| Compound | Symmetry | System | Method | Remark | Result | measured |
|---|---|---|---|---|---|---|
| ZnMgSi2O6 | #146 | - | DFT-PBE | doubtful | harmonic average of the effective mass of holes over crystal directions 2.314 m₀ | - |
| CoNi2Si6 | P-3m1 | (10-10) surface, 13.0 Å film | DFT-PBEsol | - | calculated VBM–CBM gap 0.0 eV | - |
| hexagonal diamond (carbon) | - | (0001) facet, 6.2 Å thick hydrogen-passivated film | DFT (LDA) | doubtful: it includes the strain energy of another functional's geometry | γ (relative to bulk and molecular H2) -1.124 J/m² | - |
| NiRu3Si8 | Pm-3m | - | PET-OMat-S (machine-learned potential) | - | arithmetic mean of the Voigt and Reuss shear moduli 50.69 GPa; Young's modulus (Voigt–Reuss–Hill average) 137.5 GPa; highest Gamma-point phonon wavenumber of the calculated cell 364.1 cm-1 | - |
| rhombohedral indium oxide | - | - | SevenNet-l3i5 (machine-learned potential) | - | heat of formation -1.6 eV per atom | formation enthalpy = -925.92 kJ/mol (α, 298 K) |
| Al2GaInO6 | #8 | P substituting for O (next to 2 Al, 1 Ga and 1 In), substitution level 1/18 | DFT-PBEsol | - | unit cell dimension a 12.74 angstrom; lattice parameter b 3.097 angstrom; c-axis length 6.009 angstrom; avg. dopant–NN distance (4 neighbors) 2.322 angstrom; change in cell volume per atom 6.154 % | - |
| lonsdaleite silicon | - | substitutional P, (0001)-oriented, in-plane biaxial strain of -1.5%, 1 of 36 sites doped | DFT-PBEsol | - | unit cell dimension a 3.769 angstrom; c-axis length 6.319 angstrom; avg. dopant–NN distance (4 neighbors) 2.316 angstrom; change in cell volume per atom -0.704 % | - |
| Al2InP3 | #156 | Mg substituting for In, substitution level 1/4 | rVV10 | - | calculated widest band gap in the vicinity of the Fermi level 1.292 eV; calculated energy gap between occupied and unoccupied states 0.000 eV | - |
| InScN2 | #166 | (11-20) facet, thickness t = 8.2 Å | PET-OMat-S (machine-learned potential) | - | surface energy per unit area 1.9 J/m² | - |
| Mo4ZrHf | #216 | W substituting for Mo, W doping level: 25% | DFT (r2SCAN) | - | average DOS within approximately ±0.4 eV of the Fermi level 0.512 states/eV per atom | - |
| Zr2HfS6 | #164 | (11-20) facet, thickness t = 4.7 Å | hybrid DFT (HSE06) | - | calculated VBM–CBM gap 1.2 eV | - |
| rock-salt LiCl | Fm-3m | - | DFT (LDA) | - | atomic volume 15 Å^3/atom | volume = 17.00 Å³/atom (diffraction) |
| K2ReI3Cl3 | Fmm2 | - | DFT (r2SCAN) | - | magnetization M 0.3 μ_B/atom | - |
| CoFe | - | (010) film, about 10 Å thick ({110} on the underlying cubic axes), with W for the outermost Fe | DFT-PBE | - | average nearest-neighbor distance ⟨d_NN⟩ 2.450 angstrom; vertical height h between the lowest and highest atoms 8.373 angstrom; distance from a substituted site to the nearest host atom in the film 2.453 angstrom | - |
| Al2NP | R3m | Ge substituting for P, 14.3% Ge | DFT-PBE | - | unit cell dimension a 3.440 angstrom; c-axis length 17.83 angstrom; avg. dopant–NN distance (4 neighbors) 2.372 angstrom; change in cell volume per atom -0.371 % | - |
| hcp silver | - | (0001) facet, thickness t = 11.8 Å | DFT (r2SCAN) | doubtful: it includes the strain energy of another functional's geometry | surface energy per unit area 0.9 J/m² | Ag (Fm-3m): mean surface energy = 1.14 J/m² (crystal-vapor) |
| NaFeAs (sodium iron arsenide) | #129 | Hf substituting for Na, substitution level 1/8 | DFT-PBE | - | unit cell dimension a 3.943 angstrom; c-axis length 6.872 angstrom; avg. dopant–NN distance (9 neighbors) 2.767 angstrom; change in cell volume per atom -2.129 % | - |
| Ir5Ru3 | #38 | Cu substituting for Ru (site 1 of 3), Cu doping level: 8.33% | DFT (r2SCAN) | - | average DOS within approximately ±0.4 eV of the Fermi level 0.960 states/eV per atom | - |
| Au4Br3Cl | #44 | - | DFT-PBEsol | - | density 8.162 g/cm³; average nearest-neighbor distance ⟨d_NN⟩ 2.365 angstrom; unit cell dimension a 6.955 angstrom; lattice parameter b 7.045 angstrom; c-axis length 8.828 angstrom; average distance from Cl to its 2 nearest neighbors 2.295 angstrom | - |
| SnAsSe3 | #148 | 2D sheet, 2 layers thick | DFT (LDA) | - | E_vac − E_CBM 4.8 eV | - |
| TaC (tantalum carbide) | #186 | - | DFT-PBE | doubtful | average DOS within approximately ±0.2 eV of the Fermi level 0.353 states/eV per atom | - |
| Ti3Zr2N5 | #166 | O substituting for N (next to 6 Ti), O doping level: 20% | DFT (r2SCAN) | - | average DOS within approximately ±0.4 eV of the Fermi level 0.445 states/eV per atom | - |
| alpha-Si3N4 | P31c | C substituting for N (site 4 of 4), 1 in 16 | SevenNet-0 (machine-learned potential) | - | substitution energy E_sub 3.8 eV | - |
| AgAlO2 (silver aluminate) | #194 | neutral Al-on-Ag antisite, vs. pure elements, 32 atoms/cell | PET-OMat-S (machine-learned potential) | - | formation energy -0.9 eV | - |
| SnSi | #216 | - | GFN1-xTB (tight binding) | - | arithmetic mean of the Voigt and Reuss shear moduli 23.98 GPa; Young's modulus (Voigt–Reuss–Hill average) 63.93 GPa; mixing enthalpy (reference states: Si and Sn, both in space group Fd-3m) 230.1 meV per atom; ν_VRH 0.333; isotropic aggregate V_P 4.644 km s⁻¹; v_t (polycrystal) 2.323 km s⁻¹ | - |
| Ni2GeSi | #26 | (010) facet, thickness t = 11.5 Å | DFT-PBE | - | average DOS within approximately ±0.2 eV of the Fermi level 0.502 states/eV per atom | - |
| NbAlPb2O6 | #123 | neutral O monovacancy (next to 2 Nb), calculated in a cell of 40 atoms | DFT (LDA) | doubtful: the moment doesn't fit the electron count, so bands are partly filled on this k-mesh | total spin magnetic moment of the cell 0.518 μB; maximum site-projected spin moment 0.029 μB | - |
| TaHfSe2Te2 | #6 | S substituting for Se (next to 2 Hf and 1 Ta), substitution level 1/8 | DFT (LDA) | - | average DOS within approximately ±0.4 eV of the Fermi level 0.451 states/eV per atom | - |
| TaZrHf2O8 | #38 | - | DFT-PBEsol | doubtful | average DOS within approximately ±0.4 eV of the Fermi level 0.325 states/eV per atom | - |
| Y2AlN3 | R3 | neutral N vacancy (next to 1 Al and 3 Y), 24-atom cell, from the pure elements | MACE-MPA-0 (machine-learned potential) | doubtful: it relaxed to a cell whose proportions differ from the given one's by over 8% | formation energy 3.4 eV | - |
| W3S5Te | - | neutral W monovacancy (next to 6 S) in a sheet, vs. pure elements, 27 atoms/cell | DFT-PBEsol | - | formation energy 6.8 eV | - |
| MgSn2Br6 | P-31m | - | DFT-PBEsol | - | bulk modulus K 33 GPa | - |